Computed values

## BaZnSb$_2$ (space group I4/mmm)
DFT (r2SCAN) results
atomic volume: 30 Å³/atom

## HfSnCl6 (space group R-3)
r²SCAN+rVV10 results
atomic volume: 27 Å³/atom

## double perovskite Cs$_2$NaFeCl$_6$ (space group Fm$\bar{3}$m)
DFT (r2SCAN) results
atomic volume: 28 Å³/atom
lab value: volume 27.64 Å³/atom (300 K, diffraction)

## BaZnF$_4$ (space group Cmc2$_1$)
r²SCAN0 results
atomic volume: 15 Å³/atom
lab value: volume 14.79 Å³/atom (50 K, diffraction)